First-principles data

Al$_{8}$CuRh$_{2}$Ti in No. 65, +1.5% [001] uniaxial strain
functional: PET-OMAD-S (machine-learned potential)
average volume per atom: 17.4 A^3/atom

rhombohedral neodymium oxide fluoride, biaxially strained by -3% in the (0001) plane
functional: DFT-PBEsol
average volume per atom: 13.9 A^3/atom
measured: unstrained NdOF (R-3m): volume = 14.74 Å³/atom (diffraction)

lithium scandium tetrafluoride in No. 166
functional: DFT-PBE
average volume per atom: 11.5 A^3/atom

ThCr2Si2-type As$_{2}$BaNi$_{2}$, -1% [001] uniaxial strain
functional: DFT-PBE
cell length a: 4.172 Å
lattice parameter c: 11.74 Å
crystal density: 6.577 g/cc
average distance from each atom to its closest neighbor: 2.587 Å
minimum first-shell coordination distance d$_{min}$ of As: 2.368 Å
maximum first-shell As–neighbour separation r$_{max}$: 2.368 Å
measured: unstrained As2BaNi2 (I4/mmm): a = 4.144, c = 11.656 Å (single crystal, 250 K, single-crystal X-ray diffraction)

CdPbTe$_{2}$ in No. 166, +2.4% [0001] uniaxial strain
functional: DFT (LDA)
average volume per atom: 29.3 A^3/atom

Ge$_{5}$P$_{6}$Si in No. 8
functional: PBE+D3(BJ)
cell length a: 14.47 Å
b-axis length: 3.657 Å
lattice parameter c: 8.979 Å
crystal density: 4.072 g/cc
average distance from each atom to its closest neighbor: 2.344 Å
β (conventional cell): 97.87 °

BrClF$_{2}$Pb$_{2}$ in No. 99, uniaxial strain ∥ [100]: +3%, transverse dimensions constant
functional: PET-MAD-S 1.6 (machine-learned potential)
E$_{strained}$ − E$_{unstrained}$: 4.716 meV/atom
uniaxial tensile stress (negative in compression): 2.250 GPa

Zn5S4Se in I-4m2, -2.4% biaxial strain in the (001) plane
functional: optB88-vdW
average volume per atom: 20.7 A^3/atom